With r2SCAN, we obtain for ScVMo₄ (space group C2/m) a theoretical band gap of 0.00 eV.

Calculations on MnAl₄ (space group I4/m) with r2SCAN yield a theoretical band gap of 0.00 eV.

Calculations on Li2AgAsI6 (space group R-3) with PBEsol yield a theoretical band gap of 1.62 eV.

With PBEsol+DMFT, we obtain for Pb₂TiRuO₆ (space group P4/mmm) a theoretical band gap of 0.00 eV.

With HSE06, we obtain for PbHg₄Te₅ (space group I4̄m2) a theoretical band gap of 0.55 eV.

Calculations on Co₃Mo₂Al (space group P4/mmm) (at the lattice parameters of Ti₃Mo₂Al) with WC yield a theoretical band gap of 0.00 eV.

With HISS+SOC, we obtain for C12H12N2Se2 (space group P-1) (at 3 GPa) a theoretical band gap of 3.24 eV.

As measured, SrCuSeF (P4/nmm) has an optical gap of 2.8 eV (at an unstated temperature, by optical transmission, on a film). Calculations on SrCuSeF (space group P4/nmm) ((001) biaxial strain, ε∥ = +1.5%, ε⊥ = 0) with r2SCAN yield a theoretical band gap of 1.62 eV.

Calculations on ScHOSe (space group Cmc2₁) with r2SCAN0 yield a theoretical band gap of 4.44 eV.

Calculations on Ta₄N₅ (space group I4/m) with LDA yield a theoretical band gap of 0.00 eV.

With HSE06+D3, we obtain for PdS2Br6 (space group P-1) (on the lattice of PdSe2Br6) a theoretical band gap of 2.64 eV.

Calculations on LaZn₂GaAl (space group Imm2) with r2SCAN yield a theoretical band gap of 0.00 eV.

With r2SCAN+D3(BJ), we obtain for SnSeTe (space group Immm) (external pressure of 4.5 GPa) a theoretical band gap of 0.00 eV.

Calculations on Cs2CuBrCl6 (space group I4/mmm) (+1.5% shear strain between [001] and [100]) with r2SCAN yield a theoretical band gap of 0.77 eV.

Calculations on Pb₂H₄O₂SSe (space group Pc) with mBEEF yield a theoretical band gap of 1.37 eV.

Calculations on Sn4H8N2S2 (space group C2/c) with rev-vdW-DF2 yield a theoretical band gap of 1.34 eV.

With HSE06, we obtain for Si₄CN₃ (space group Cmmm) a theoretical band gap of 0.00 eV.

With HSEsol, we obtain for CeBiTe (space group P4/nmm) (-4.5% biaxial strain in the (100) plane) a theoretical band gap of 0.00 eV.

Calculations on Pb5S2SeTe2 (space group I4mm) (+1.6% biaxial strain in the (110) plane) with PBEsol yield a theoretical band gap of 0.53 eV.

Calculations on Y₂NiPdAs₂ (space group Pmc2₁) (uniaxial strain ∥ [010]: -0.8%) with PBEsol+DMFT yield a theoretical band gap of 0.00 eV.

Calculations on InTe₂ (space group P3̄m1) (biaxial ε∥ = +1%, (101̄0) plane) with HSEsol yield a theoretical band gap of 0.00 eV.

With SCAN, we obtain for Ti₂Si₃C₅ (space group I4̄m2) (at the lattice parameters of Hf₂Si₃C₅) a theoretical band gap of 0.58 eV.

Calculations on Pu₅Si₃ (space group I4/mcm) with LDA (VWN) yield a theoretical band gap of 0.00 eV.

With HSE06, we obtain for RuCo₂NiRh₂Al₆ (space group Pmm2) a theoretical band gap of 0.00 eV.